Calculated properties

According to r2SCAN+rVV10, the (10-1) surface of Tl2Nb4O11 (C2/c) (remark: a learned potential puts a cut that couldn't be used 0.08 J/m² lower) has an electron affinity E$_{ea}$ calculated with a semilocal XC functional of 4.25 eV and an ionization energy (IE) calculated with a semilocal XC functional of 6.17 eV.
At the r2SCAN+rVV10 level, the (0001) face of molybdenum(IV) sulfide (P6$_{3}$/mmc, no. 194) shows an electron affinity E$_{ea}$ calculated with a semilocal XC functional of 4.49 eV and an ionization energy (IE) calculated with a semilocal XC functional of 5.27 eV. As measured, MoS2 (2H monolayer, P63/mmc) has an ionisation energy of 6.02 eV (monolayer, UPS). As measured, MoS2 (P63/mmc) has an electron affinity of 4 eV.
At the DFT-r2SCAN level, the (110) surface of Ba3PO2N2H (P21/c) (remark: about 0.7 eV less on a face of like energy) shows an electron affinity E$_{ea}$ calculated with a semilocal XC functional of -0.28 eV and an ionization energy (IE) calculated with a semilocal XC functional of 2.63 eV.
According to DFT-r2SCAN, the (100) face of ordered CsRbBa$_{0.5}$Sr$_{0.5}$ThO$_{4}$ (Pma2, no. 28) has an electron affinity E$_{ea}$ calculated with a semilocal XC functional of -2.10 eV and an ionization energy (IE) calculated with a semilocal XC functional of 1.70 eV.
At the r2SCAN+rVV10 level, the (001) face of Cd$_{5}$(SH)S$_{4}$Cl (Pm, no. 6) (remark: from the mean of two unlike faces) shows an electron affinity E$_{ea}$ calculated with a semilocal XC functional of 4.90 eV and an ionization energy (IE) calculated with a semilocal XC functional of 6.72 eV.
At the r2SCAN+rVV10 level, the (10$\bar{1}$0) face of wurtzite cadmium(II) sulfide shows an electron affinity E$_{ea}$ calculated with a semilocal XC functional of 4.74 eV and an ionization energy (IE) calculated with a semilocal XC functional of 6.35 eV. Measurements on CdS (P63mc) find an electron affinity of 4.5 eV (approximate value) and an ionisation energy of 7.21 eV.
At the r2SCAN+rVV10 level, the (120) face of LiZn$_{4}$AuSi$_{4}$F$_{30}$ (P$\bar{1}$, no. 2) shows an electron affinity E$_{ea}$ calculated with a semilocal XC functional of 8.36 eV and an ionization energy (IE) calculated with a semilocal XC functional of 10.48 eV.
According to r2SCAN+rVV10, the (001) surface of Tl8Al4Si2Te3Se11 (P1) has an electron affinity E$_{ea}$ calculated with a semilocal XC functional of 3.74 eV and an ionization energy (IE) calculated with a semilocal XC functional of 4.75 eV.
According to r2SCAN+U+rVV10, the (010) face of columbite-type nickel(II) niobate (remark: about 0.9 eV less on a face of like energy) has an electron affinity E$_{ea}$ calculated with a semilocal XC functional of 4.96 eV and an ionization energy (IE) calculated with a semilocal XC functional of 8.07 eV.
According to r2SCAN+rVV10, the (0001) face of Bi$_{2}$GeS$_{4}$ (R$\bar{3}$m, no. 166) has an electron affinity E$_{ea}$ calculated with a semilocal XC functional of 5.13 eV and an ionization energy (IE) calculated with a semilocal XC functional of 5.92 eV.
At the r2SCAN+rVV10 level, the (10$\bar{1}$0) face of RaCu$_{2}$TiS$_{4}$ (P3$_{1}$21, no. 152) (remark: about 1.2 eV more on a face of like energy) shows an electron affinity E$_{ea}$ calculated with a semilocal XC functional of 2.76 eV and an ionization energy (IE) calculated with a semilocal XC functional of 4.07 eV.
According to r2SCAN+U, the (001) face of CaNdNiTaO$_{6}$ (P2$_{1}$, no. 4) (remark: from the mean of two faces 1.2 eV apart; about 1.3 eV more on a face of like energy; 4f levels left out) has an electron affinity E$_{ea}$ calculated with a semilocal XC functional of 1.36 eV and an ionization energy (IE) calculated with a semilocal XC functional of 5.50 eV.
At the r2SCAN+rVV10 level, the (010) surface of HgZn3Te4 (Pmn21) shows an electron affinity E$_{ea}$ calculated with a semilocal XC functional of 4.07 eV and an ionization energy (IE) calculated with a semilocal XC functional of 5.25 eV.
At the DFT-r2SCAN level, the (001) surface of KLiO (Pnma) shows an electron affinity E$_{ea}$ calculated with a semilocal XC functional of -1.07 eV and an ionization energy (IE) calculated with a semilocal XC functional of 2.16 eV.
According to r2SCAN+rVV10, the (0001) face of Mg$_{3}$Sc$_{2}$Al$_{8}$Te$_{8}$S$_{10}$ (P$\bar{3}$m1, no. 164) has an electron affinity E$_{ea}$ calculated with a semilocal XC functional of 5.12 eV and an ionization energy (IE) calculated with a semilocal XC functional of 7.30 eV.
At the r2SCAN+rVV10 level, the (010) surface of Ti12GeW2O32 (Fmmm) (remark: from the mean of two faces 0.3 eV apart; about 0.6 eV less on a face of like energy) shows an electron affinity E$_{ea}$ calculated with a semilocal XC functional of 5.33 eV and an ionization energy (IE) calculated with a semilocal XC functional of 7.65 eV.